First-principles data

- AgScInAl (Pmmm, no. 47): DFT-r2SCAN density of states within about 0.2 eV of the Fermi energy 0.494 states/eV per atom, mean magnitude of the group velocity on the Fermi surface 6.618 10⁵ m/s
- Nb2SN (P63/mmc): DFT-PBEsol (remark: without LO-TO splitting) ω_max(Γ) 541 cm⁻¹
- RuZn (Pm-3m, no. 221): vdW-DF-cx density of states within about 0.2 eV of the Fermi energy 1.386 states/eV per atom, mean magnitude of the group velocity on the Fermi surface 3.784 10⁵ m/s, spin polarization near the Fermi level -7.56 %, highest spin moment of any atom 0.574 Bohr magnetons
- Ga5N2P3 (R3m, no. 160): DFT-PBEsol V/N 16.4 Å3/atom
- Nd2MnO4 (I4/mmm, no. 139): DFT-PBEsol V/N 13.0 Å3/atom
- CrPt6Pb (P4/mmm, no. 123): DFT-PBEsol (remark: doubtful) magnetocrystalline anisotropy energy (MAE, easy axis positive) 0.524 meV/atom, E_MCA/V (easy axis positive) 5.367 MJ/m³
- Sb4SiSe8 (F-43m, no. 216): DFT-HSE06 (remark: doubtful: it includes the strain energy of another functional's geometry) formation energy from the elements -0.29 eV per atom
- BaHfSb2O8 (C2/m), -0.75% biaxial strain in the (001) plane: DFT-PBEsol (remark: doubtful) hole eff. mass (directional harmonic avg.) 3.028 m_e
- Co2Pt2Ni (Imm2): DFT-PBEsol net magnetic moment μ 0.98 μB per atom
- CaZn (P4/mmm, no. 123): vdW-DF3-opt2 (remark: doubtful: it includes the strain energy of another functional's geometry) formation energy from the elements -0.29 eV per atom
- FrTlMnF5 (Pmmm, no. 47): DFT-HSE06 hole eff. mass (directional harmonic avg.) 2.541 m_e, G_H 9.53 GPa, modulus of elasticity (Hill average) 24.92 GPa, highest spin moment of any atom 3.464 Bohr magnetons, Poisson's ratio (Voigt–Reuss–Hill average) 0.308, longitudinal acoustic velocity (polycrystalline average) 2.492 km/s
- cubic spinel zinc gallate, +1.6% uniaxial strain parallel to [001]: DFT-HSE06 (remark: doubtful) hole eff. mass (directional harmonic avg.) 1.479 m_e
- Sr3Cr2O8 (R-3m, no. 166), uniaxial [0001] strain of +1.5%, laterally clamped: DFT-PBEsol calculated energy band gap 0.00 eV
- orthorhombic PdSn, +0.8% uniaxial strain parallel to [010]: DFT-r2SCAN V/N 19.5 Å3/atom [expt.: unstrained PdSn (Pnma): volume 18.74 Å³/atom (diffraction)]
- Y4Te3S4 (C2/m): DFT-HSE06 calculated min. direct gap 2.188 eV
- In3Ga2As3Sb2 (I-4m2, no. 119): DFT-r2SCAN formation energy from the elements -0.30 eV per atom
- Mg3YLu2Ir2Au (Amm2, no. 38): DFT-r2SCAN V/N 20.4 Å3/atom
- Mg8Te3Se5 (Cm, no. 8): DFT-HSE06 CBM effective mass 0.22 m_e
- Y2C3 (I-43d), -3% uniaxial strain along [110]: DFT-r2SCAN (remark: doubtful: the cells may differ in a second way, such as a distortion that only some of them made, so their differences needn't come from the stated change) d_min(Y–first shell) 2.447 Å
- ScTiRu (P-62m): BEEF-vdW density of states within about 0.2 eV of the Fermi energy 1.200 states/eV per atom
- Y2Au4In3 (P-3m1): PET-OMat-S (machine-learned potential) V/N 22.2 Å3/atom
- PtTeSe4 (C2/m, no. 12): r²SCAN+rVV10 frequency of the lowest Γ-point optical mode (negative values denote imaginary frequencies) 71.95 cm⁻¹
- In4SeS (Amm2), +0.5% biaxial strain in the (001) plane: DFT-HSE06 density of states within about 0.2 eV of the Fermi energy 0.173 states/eV per atom, strain energy per atom 0.282 meV/atom, mean biaxial stress (tension positive) 0.333 GPa
- WAu4 (R-3m, no. 166): EAM (force field) single-crystal elastic constant C44 23.01 GPa, Poisson's ratio (Voigt–Reuss–Hill average) 0.413, longitudinal acoustic velocity (polycrystalline average) 3.326 km/s, transverse wave speed c_T in a polycrystalline solid 1.280 km/s, θ_D^el 167.4 K
- C30H10F6N2O4S2 (P21/c), at 4 GPa: rVV10 (remark: doubtful: the cell isn't fully relaxed; without LO-TO splitting) ω_max(Γ) 3215 cm⁻¹
- Li2HgSiS2Se2 (Fmm2, no. 42): DFT-r2SCAN V/N 22.3 Å3/atom
- Cd6MgZnS6Se2 (Fmm2, no. 42): DFT-r2SCAN V/N 25.1 Å3/atom
- TiNi2Au (P4/mmm, no. 123): SevenNet-0 (machine-learned potential) K_0 152 GPa
- C4N5S3 (P-1, no. 2): MN12-SX calculated energy band gap 0.00 eV
- MgCoZn4O6 (P3, no. 143): DFT-HSE06 net magnetic moment μ 0.25 μB per atom
- CsH3Cd2S2O10 (C2/m), on the lattice of CsH3Cu2S2O10: DFT-PBEsol G_H 17.39 GPa, modulus of elasticity (Hill average) 44.31 GPa, Poisson's ratio (Voigt–Reuss–Hill average) 0.274, longitudinal acoustic velocity (polycrystalline average) 3.608 km/s, transverse wave speed c_T in a polycrystalline solid 2.013 km/s
- Al4AsSb3 (Pmm2): AM05 calculated energy band gap 0.88 eV